ZnTe in P6_3mc, #186, at a pressure of 2 GPa / PBEsol / lattice parameter a 4.237 Å / c lattice constant 20.80 Å / mass density 5.946 g/cm3 / mean nearest-neighbour distance 2.594 Å / min. Zn–1NN distance 2.592 Å / distance from Zn to its farthest first-shell neighbor 2.604 Å [lab value: ZnTe (F-43m) at ambient pressure: density = 5.636 g/cm³ (300 K)]
InAlP2 in P3m1, +2% biaxial strain in the (11-20) plane / PET-MAD-S 1.6 (machine-learned potential) / mean atomic volume 23.7 Å^3/atom
HfN in P6_3/mmc, #194, +3% isotropic strain within the (0001) plane / PET-MAD-S 1.6 (machine-learned potential) / E(ε) − E(0) 29.26 meV/atom / average in-plane stress (tensile positive) 13.06 GPa
clausthalite (PbSe) / PBEsol (remark: without LO-TO splitting) / highest optical phonon frequency at Γ 52 cm^-1 [lab value: zone-centre TO phonon = 44 cm⁻¹ (NaCl type, 77 K)]
HfZrTi2Si2Ge2 in Pm, #6, -3% isotropic strain within the (100) plane / r2SCAN / lattice parameter a 7.008 Å / unit cell dimension b 3.646 Å / c lattice constant 10.07 Å / mass density 7.316 g/cm3 / mean nearest-neighbour distance 2.525 Å / min. Ti–1NN distance 2.544 Å
ZrTi2 in P6/mmm, #191, +1.5% isotropic strain within the (0001) plane / r2SCAN / density of electronic states g(E) within roughly 0.2 eV on either side of the Fermi level 0.924 states/eV per atom / mean Fermi speed 2.310 10⁵ m/s / E(ε) − E(0) 5.382 meV/atom / average in-plane stress (tensile positive) 3.289 GPa
Pb2SeTe in R-3m, #166 / PBE0@PBE / calculated minimum direct energy gap 1.339 eV [lab value: PbSe0.5Te0.5 (alloy, Fm-3m): band gap = 0.3 eV (300 K, optical gap)]
Ga2AlAs2Sb in P3m1 / PBEsol / mean atomic volume 25.1 Å^3/atom
CsKBr2 in P-3m1, #164, -0.75% isotropic strain within the (0001) plane / PET-OMat-S (machine-learned potential) / mean atomic volume 43.3 Å^3/atom
Ga5AlN6 in P3m1, #156, -3.6% isotropic strain within the (10-10) plane / GFN1-xTB (tight binding) / E(ε) − E(0) 21.70 meV/atom / average in-plane stress (tensile positive) -7.767 GPa
TiSi2O6 in C222, #21, at a pressure of 4 GPa / rigid-ion Morse (force field) (remark: without LO-TO splitting) / highest optical phonon frequency at Γ 1110 cm^-1
HfZrGe2O8 in I-4, #82, -2% isotropic strain within the (001) plane / r2SCAN / mh* (harmonic average over directions) 1.466 mₑ / E(ε) − E(0) 13.85 meV/atom / average in-plane stress (tensile positive) -10.51 GPa